Computed values

Na2AuSn (F-43m) by PET-MAD-S 1.6 (machine-learned potential) -> volume 21.1 Å³/atom
Gd4PtZn (F-43m) by PBE+U -> volume 27.0 Å³/atom
gamma-CuTi-type TiAg by EAM (force field) -> volume 17.7 Å³/atom [experiment: TiAg (P4/mmm): volume = 17.17 Å³/atom (diffraction)]
Al2NP (P3m1), +0.75% biaxial strain in the (0001) plane by r2SCAN -> volume 15.2 Å³/atom
NaMnSbO4 (P4322) by PBE+U -> volume 13.2 Å³/atom
TaC (F-43m) by WC -> volume 13.8 Å³/atom [experiment: TaC (Fm-3m): volume = 11.04 Å³/atom (diffraction)]
NbSiC2 (R3m), -1.5% uniaxial strain along [1-100] by PBEsol -> volume 12.0 Å³/atom
Hf2NbO6 (P-3m1), -1.2% uniaxial strain along [0001] by PBE -> volume 10.7 Å³/atom
Tb3Fe2Si3 (Cmcm) by PBE -> volume 18.5 Å³/atom
Ti4CoAl7 (Imm2), -1.5% biaxial strain in the (001) plane by PBE -> volume 15.1 Å³/atom
SnGeSi (C2/m) by LDA -> volume 24.3 Å³/atom
InGa3P3As (P3m1) by PBE -> volume 22.9 Å³/atom